At the r2SCAN+rVV10 level, hexagonal Co1 Te4 V1 [P-6m2] shows a magnetic moment of 0.2 μB per atom.

According to GGA-PBEsol, h-TiAl<sub>2</sub> (+0.75% biaxial strain parallel to (001)) has a maximum first-shell Ti–neighbour separation r<sub>max</sub> of 3.014 Å and a perpendicular strain ε<sub>⊥</sub> along the (001) normal of -0.522 %.

According to r2SCAN+rVV10, trigonal W<sub>2</sub>MoReSe<sub>8</sub> [P3m1, trigonal] has a near-Fermi-level density of states (DOS, window half-width ≈ 0.4 eV) of 0.186 states/eV per atom, a spin polarization ratio near the Fermi energy of 53.40 % and a highest spin magnetic moment among all atomic sites of 0.851 μ_B.

At the BLYP level, orthorhombic Pb<sub>3</sub>HfTi<sub>2</sub>O<sub>9</sub> [Cmmm, orthorhombic] (at p = 8 GPa) shows an atomic volume of 13 Å^3/atom.

At the GGA-PBEsol level, a two-dimensional (2D) nanosheet of InS (indium monosulfide) shows an E<sub>vac</sub> − E<sub>CBM</sub> of 4.5 eV.

According to GFN1-xTB (tight binding), tetragonal SnSi<sub>7</sub>Ge<sub>8</sub> [P-4m2, tetragonal] (at p = 4 GPa) has a calculated E<sub>g</sub> (direct) of 0.173 eV.

At the GLLB-SC level, a two-dimensional (2D) nanosheet of SnPtS<sub>2</sub>Se<sub>2</sub> (in-plane uniaxial ε = +0.5%, ⊥ shortest lattice translation) shows a hole effective mass m<sub>h</sub>* harmonically averaged over directions of 0.447 m0.

At the PBE+D3(BJ) level, orthorhombic CdBeH<sub>2</sub>F<sub>2</sub> [Cmmm, orthorhombic] shows an enthalpy of formation of -1.2 eV per atom.

According to PET-OMat-S (machine-learned potential), Zn2PI [P-6m2] (at 0.5 GPa) (remark: without LO-TO splitting) has an ω<sub>max</sub>(Γ) of 210 cm⁻¹.

At the SevenNet-0 (machine-learned potential) level, orthorhombic ScTaNb<sub>2</sub>Mn<sub>2</sub> [Imm2, orthorhombic] (-1% biaxial strain parallel to (001)) shows an energy relative to the unstrained structure of 1.392 meV atom⁻¹ and an average of the two in-plane principal stresses (tension taken as positive) of -1.259 GPa.

As measured, unstrained Sc3CoC4 (Immm) has a volume of 11.11 Å³/atom (293 K, diffraction). According to GGA-PBEsol, orthorhombic Sc<sub>3</sub>CoC<sub>4</sub> [Immm, orthorhombic] (+3% biaxial strain parallel to (001)) has an atomic volume of 11 Å^3/atom.

At the r²SCAN level, rhombohedral Rb<sub>2</sub>FeZnF<sub>6</sub> [R3m, rhombohedral] shows a highest spin magnetic moment among all atomic sites of 3.710 μ_B.

At the GGA-PBEsol level, a sheet of Ga2SeTe2 (on the lattice of Sc2SeTe2) shows a work function φ of 5.3 eV.

Experimentally, unstrained GdCl3 (P63/m) has a saturation moment per atom of 1.75 μB. According to LDA, hexagonal GdCl<sub>3</sub> (gadolinium chloride) [P6<sub>3</sub>/m, hexagonal] (+2% [0001] uniaxial strain, lateral dimensions fixed) has a magnetic moment of 1.8 μB per atom.

At the PBE+rVV10L level, hexagonal Au<sub>6</sub>CTe [P-6m2, hexagonal] shows a calculated E<sub>gap</sub> of 0.0 eV.

According to PET-MAD-S 1.6+D3(BJ) (machine-learned potential), a sheet of Sb4S3Se3 (-1% biaxial strain in its plane) has an energy relative to the unstrained structure of 1.105 meV atom⁻¹ and a mean in-plane stress (σ<sub>xx</sub> + σ<sub>yy</sub>)/2 (negative in compression) of -0.503 N/m.